vdW-DF-cx predicts that K5CuSb2 (R-3m) (-1.2% biaxial strain in the (0001) plane) has an average electron effective mass of 0.20 m_e.

vdW-DF-C09 predicts that HfV2O6 (C222) has a magnetic moment per atom of 0.22 μB per atom.

PBEsol predicts that wurtzite BP (under 5 GPa pressure) has a V/N of 11.2 Å^3/atom. In experiments on BP (F-43m) at ambient pressure, the volume is 11.77 Å³/atom (diffraction).

PBEsol gives TiMoH (Amm2) (-2.4% (001) biaxial strain, out-of-plane dimension fixed) an electronic density of states near the Fermi level (within about 0.2 eV) of 0.630 states/eV per atom, an average Fermi velocity of 4.356 10⁵ m/s, an elastic strain energy of 20.27 meV atom⁻¹ and an average of the two in-plane principal stresses (tension taken as positive) of -12.38 GPa.

PBEsol gives YSc2Ga3N6 (C2/m) a V/N of 11.3 Å^3/atom.

PBE gives Sr3SnSe (P3m1) a ΔHf of -0.86 eV atom⁻¹.

PBE+D3 gives MgPb (C2/m) an electronic density of states near the Fermi level (within about 0.2 eV) of 0.429 states/eV per atom and an average Fermi velocity of 9.379 10⁵ m/s.

mBJ predicts that ordered Ge0.25Si0.75O2 (C2) has an average electron effective mass of 0.84 m_e.

mBJ predicts that ordered Ga0.75Al0.25As0.75Sb0.25 (Pm) has an average electron effective mass of 0.09 m_e.

PBE gives VMnB4 (Pmmm) (-2.4% equibiaxial strain in (100)) an electronic density of states near the Fermi level (within about 0.2 eV) of 0.385 states/eV per atom, a spin polarisation in the vicinity of the Fermi level of 3.11 %, a largest atomic spin magnetic moment of 1.545 μB, an elastic strain energy of 18.42 meV atom⁻¹ and an average of the two in-plane principal stresses (tension taken as positive) of -16.32 GPa.

non-SCC DFTB (tight binding) gives w-BN (P63mc) (uniaxial strain ∥ [0001]: +1%) a computed lowest direct band-gap energy E_dir of 8.433 eV. When BN (hexagonal (layered), P63/mmc) is measured, the smallest direct gap is 6.42 eV (film, 300 K, photocurrent excitation spectroscopy).

PET-OMat-S (machine-learned potential) gives In2GaP2Sb (Imm2) a lowest Γ-point phonon frequency excluding acoustic modes (imaginary reported as negative) of 60.36 1/cm.

SevenNet-0 (machine-learned potential) gives Cs2FeCdC6N6 (Fm-3m) (+1.2% equibiaxial strain in (001)) a V/N of 19.8 Å^3/atom.

HSE06@PBE gives Hf3SiO8 (Immm) (uniaxial strain ∥ [010]: -1.6%) a computed band gap Eg of 4.60 eV.

PBE predicts that CoNiSi4 (P4/mmm) (-1.2% equibiaxial strain in (001)) has an electronic density of states near the Fermi level (within about 0.2 eV) of 0.184 states/eV per atom, an elastic strain energy of 2.694 meV atom⁻¹ and an average of the two in-plane principal stresses (tension taken as positive) of -2.679 GPa.

PBE predicts that Zr2TiSiO8 (Cmmm) (uniaxial strain ∥ [100]: -2%) (remark: doubtful) has a harmonic average of the effective mass of holes over crystal directions of 1.996 m_e.